SrCaPb2S4 [Imma]; DFT-PBEsol (remark: doubtful); hole effective mass (harmonic mean over directions): 0.535 mₑ
CuLuTe2 [R-3m, rhombohedral]; DFT-PBEsol (remark: doubtful: the gap is so narrow that the bands may be crossed or inverted); theoretical VBM–CBM gap: 0.0 eV
MgV2O6 [C2/m, monoclinic]; AM05 (remark: doubtful: this method may have relaxed the cell to another structure than the given one); atomic volume: 13 Å³ per atom [expt.: volume = 11.28 Å³/atom (diffraction)]
VSe2 [P63mc, hexagonal]; r²SCAN+D3(BJ); atomic volume: 20 Å³ per atom
BaZrV2O8 [P-3m1, trigonal]; TASK; median optical transition energy: 7.547 eV
antifluorite Mg2C; PBEsol+D3(BJ); theoretical VBM–CBM gap: 0.7 eV
Ba2CdGe2O7 [P-421m], on the lattice of Ba2CuGe2O7; DFT (r2SCAN); hole effective mass (harmonic mean over directions): 2.745 mₑ
ZnO [F-43m, cubic], shear strain of +3.38% between the [110] and [001] directions; DD-RSH-CAM (remark: doubtful: differences from other cells or methods may come from unequal k-meshes, smearings or other settings); threshold energy for strong absorption (10 per micrometer): 3.285 eV; 589 nm reflectivity: 11.94 %; refractive index at 589 nm: 2.056 [expt.: unstrained ZnO (phase not stated): refractive index = 1.99 (powder, pigment, direction-averaged)]